Calculated properties

Pt₂Sr₂Ge [C2/c, monoclinic]
functional: DFT (r2SCAN)
volume: 23.4 Å3/atom

Li2CeSnS4 [P2/m]
functional: DFT (r2SCAN)
volume: 21.1 Å3/atom

PdRbP [C2/m, monoclinic]
functional: r2SCAN+rVV10
volume: 27.8 Å3/atom

Rh₄Ni₄Co [I4/mmm, tetragonal]
functional: DFT (r2SCAN)
volume: 12.2 Å3/atom

Bi₂PdCa₂ [C2/m, monoclinic]
functional: r2SCAN+rVV10
volume: 27.2 Å3/atom

Ca3Gd2Sb3O14 [C2/m]
functional: DFT (r2SCAN)
volume: 13.2 Å3/atom

perovskite PbRuO3 [Pnma]
functional: DFT (r2SCAN)
volume: 12.4 Å3/atom

PuSr₂K₂O₆ [C2/m, monoclinic]
functional: DFT (r2SCAN)
volume: 18.9 Å3/atom

Bi₄Ag₂Ba₃ [C2/m, monoclinic]
functional: r2SCAN+rVV10
volume: 33.8 Å3/atom

Np₃YLi₄S₈ [R3̄m, rhombohedral]
functional: DFT (r2SCAN)
volume: 21.4 Å3/atom

NiLaLiP₂ [P4/nmm, tetragonal]
functional: DFT (r2SCAN)
volume: 16.9 Å3/atom

ZrTiPd2Cu2Al2 [P-4m2]
functional: DFT (r2SCAN)
volume: 15.0 Å3/atom

Pt₂ZrScSr [I4̄m2, tetragonal]
functional: DFT (r2SCAN)
volume: 23.6 Å3/atom

Ba₆TeS₅ [C2/m, monoclinic]
functional: r2SCAN+rVV10
volume: 34.3 Å3/atom

Au₂Ho [I4/mmm, tetragonal]
functional: DFT (r2SCAN)
volume: 20.4 Å3/atom
expt.: volume 20.15 Å³/atom (diffraction)

Ti₂Na₂As₂O [I4/mmm, tetragonal]
functional: DFT (r2SCAN)
volume: 18.0 Å3/atom

Fe₂₁O₂₃ [P1, triclinic]
functional: r2SCAN+U
volume: 10.4 Å3/atom

Al₃RhNi₂Hf₃ [P6̄2m, hexagonal]
functional: DFT (r2SCAN)
volume: 16.0 Å3/atom

Re₂Sc₅C₇ [Cmmm, orthorhombic]
functional: DFT (r2SCAN)
volume: 12.2 Å3/atom

Zr₃CTe [Cmcm, orthorhombic]
functional: DFT (r2SCAN)
volume: 18.9 Å3/atom

Fe₂NiCsCl₈ [C2/m, monoclinic]
functional: r2SCAN+U+rVV10
volume: 26.9 Å3/atom

MgTi4Ir5 [P4/mmm]
functional: DFT (r2SCAN)
volume: 14.9 Å3/atom

SnAuBaNaS₄ [I4̄, tetragonal]
functional: r2SCAN+rVV10
volume: 25.1 Å3/atom

VCs₄Te₄ [P4₂/nmc, tetragonal]
functional: r2SCAN+rVV10
volume: 48.3 Å3/atom